Computed values

formula & space group & system & expt. & method & remark & average volume per atom [Å^3/atom] \\
\hline
SnSi2O6 & C222, No. 21 & at 2 GPa & - & PET-OMAD-S (machine-learned potential) & - & 15.8 \\
W3MoS8 & P-6m2 & +3% biaxial strain in the (0001) plane & - & GFN1-xTB (tight binding) & - & 18.0 \\
4H-Ge & - & - & Ge (Fd-3m): volume = 22.64 Å³/atom (298 K, diffraction) & DFT (PBE) & - & 23.9 \\
ilmenite MgSnO3 & - & - & - & PBE+D3(BJ) & - & 11.7 \\
ordered Ge0.2Si0.8C & I-4, No. 82 & - & - & PET-OMat-S (machine-learned potential) & - & 10.8 \\
orthorhombic perovskite ScAlO3 & - & - & volume = 9.30 Å³/atom (diffraction) & rigid-ion Morse (force field) & - & 9.5 \\
YAgSe2 & P2_12_12_1, No. 19 & - & - & DFT (PBEsol) & - & 23.7 \\
Heusler Cu2CoSn & - & - & - & SevenNet-l3i5 (machine-learned potential) & not the ground state & 13.9 \\
PbSn2C3 & P3m1 & - & - & DFT (PBEsol) & - & 16.7 \\
clinopyroxene NaMnGe2O6 & - & - & - & PBE+U & - & 12.2 \\
W10GeSi5 & Fmm2 & +1.2% uniaxial strain along [010] & - & DFT (PBEsol) & - & 14.4 \\
GeIn3SbS7 & P3m1 & - & - & rVV10 & - & 23.2 \\
ordered Sn0.25Si0.75 & R3m, No. 160 & - & - & PET-MAD-S 1.6 (machine-learned potential) & - & 23.6 \\
YNi2Si2 & I4/mmm, No. 139 & - & volume = 14.97 Å³/atom (diffraction) & DFT (PBEsol) & - & 14.6 \\
ordered In0.2Ga0.8As & I-4m2, No. 119 & - & - & DFT (PBEsol) & - & 23.8 \\
BaSr2Ru3O9 & P4/mmm, No. 123 & (100) plane strained biaxially by -1% & - & MACE-MPA-0 (machine-learned potential) & - & 12.8 \\
Sr2BiTaO6 & I4/m, No. 87 & - & - & DFT (LDA) & - & 14.2 \\
Na3PS4 & I-42m, No. 121 & - & Na3PS4 (P-421c): volume = 21.44 Å³/atom (300 K, diffraction) & DFT (PBE) & - & 26.4 \\
CsLiPb2Cl6 & P4/mmm & at 1.5 GPa & - & PET-OMat-S (machine-learned potential) & - & 34.5 \\
GaSc2BN4 & P3m1 & - & - & DFT (PBEsol) & - & 11.6 \\
In3Al3N5P & P3m1, No. 156 & (0001) plane strained biaxially by +1.6% & - & DFT (r2SCAN) & - & 14.5 \\
MgFeO2 & R-3m & - & - & PET-OMat-S (machine-learned potential) & - & 10.1 \\
rutile HfO2 & - & - & HfO2 (P21/c): volume = 11.53 Å³/atom (diffraction) & DFT (PBE) & - & 12.8 \\
Li2BiNbO6 & R3 & -1% biaxial strain in the (0001) plane & - & MACE-MPA-0 (machine-learned potential) & - & 11.5 \\